In2PSb (space group I-42d) | DFT (r2SCAN) | electron effective mass 0.03 electron masses
Ta2GaB (space group R3m), cell parameters taken from Ta2GaC | hybrid DFT (HSE06) | lowest optical phonon at the zone centre (negative if imaginary) 118.5 cm⁻¹
Ti4CuAl3 (space group P4/mmm) | DFT (PBEsol) | volume 15.2 Å³ per atom
ZrPtSSe3 (space group Pm) | r2SCAN+D3(BJ) | hole mass (harmonic mean over directions) 0.520 m_e
Cu2AlBSe4 (space group I-4), uniaxially strained by +1.5% along [001] | HSEsol | calculated smallest direct gap 2.669 eV | energy relative to the unstrained cell 0.957 meV/atom | uniaxial stress, positive in tension 1.106 GPa
BaSrAl4O8 (space group P1) | MACE-MPA-0 (machine-learned potential) (remark: doubtful: the cell and its end members may not have kept one structure) | energy of mixing from SrAl2O4 and BaAl2O4 in the C2 structure 5.254 meV/atom
BaMoO4 (space group Cmcm), on the lattice of SrMoO4 | DFT (PBEsol) | mean distance to the nearest neighbour 1.899 Å | mean distance from the Ba site to its 8 nearest neighbours 2.649 Å
rock-salt InAs, ε_biax = +2% in the (001) plane, all other strains zero | DFT (r2SCAN) (remark: without LO-TO splitting) | highest zone-center phonon 121 cm⁻¹; vs lab value: unstrained InAs (F-43m): highest zone-centre phonon 215 cm⁻¹ (polycrystal, far-infrared reflectivity)
Zr3TiO8 (space group P-43m), -1.6% biaxial strain in the (001) plane | HSEsol | calculated band gap 5.09 eV
TlNaCdSnS4 (space group I-4) | DFT (PBEsol) | volume 25.8 Å³ per atom
In3GaAs3Sb (space group Pm) | SCAN | calculated band gap 0.00 eV
VWGe4 (space group C2/m) | optB88-vdW | density of states within about 0.4 eV of the Fermi level 0.405 states/eV per atom
La3O2S (space group P-3m1), cell parameters taken from La3N2S | WC | density of states within about 0.2 eV of the Fermi level 0.479 states/eV per atom
LiSe (space group Immm) | mBEEF | density of states within about 0.2 eV of the Fermi level 0.256 states/eV per atom | mean Fermi velocity 8.351 10⁵ m/s
ordered Cs0.25K0.75Cl (space group Cmmm), ε_biax = +4.5% in the (010) plane, all other strains zero | hybrid DFT (HSE06) (remark: without LO-TO splitting) | highest zone-center phonon 145 cm⁻¹
Na2CdSTe (space group P3m1), [1-100]–[0001] shear strain: +1.12% | hybrid DFT (HSE06) | calculated smallest direct gap 2.181 eV | energy relative to the unstrained cell 0.134 meV/atom | shear stress 0.145 GPa
rhombohedral Sb (space group R-3m), under biaxial strain of -1% in the (11-20) plane | DFT (LDA) | lowest optical phonon at the zone centre (negative if imaginary) 93.37 cm⁻¹
SrMn2P2 (space group P-3m1) | PBEsol+DMFT | largest lasting moment of a d shell in the paramagnet 1.962 μB | largest instantaneous moment of a d shell 2.649 μB
ScHfRuPt (space group F-43m) | DFT (r2SCAN) | formation energy -0.96 eV per atom
ordered Sn0.2Si0.8C (space group I-4) | DFT (r2SCAN) | hole mass (harmonic mean over directions) 0.467 m_e | shear modulus (Hill average) 173.5 GPa | Young's modulus (Hill average) 406.7 GPa | elastic constant C11 403.4 GPa | elastic constant C12 89.01 GPa
MgIn2SnAs4 (space group I-42m), pressure: 2 GPa | SCAN+rVV10 | calculated band gap 0.62 eV
L1₂-ordered Pt3Ag, uniaxially strained by -0.8% along [001] | hybrid DFT (HSE06) | calculated band gap 0.00 eV
Be2HgSSe2 (space group Cmc21) | vdW-DF3-opt2 | volume 19.4 Å³ per atom
CaThF6 (space group Fm-3m) | optB86b-vdW | calculated smallest direct gap 6.986 eV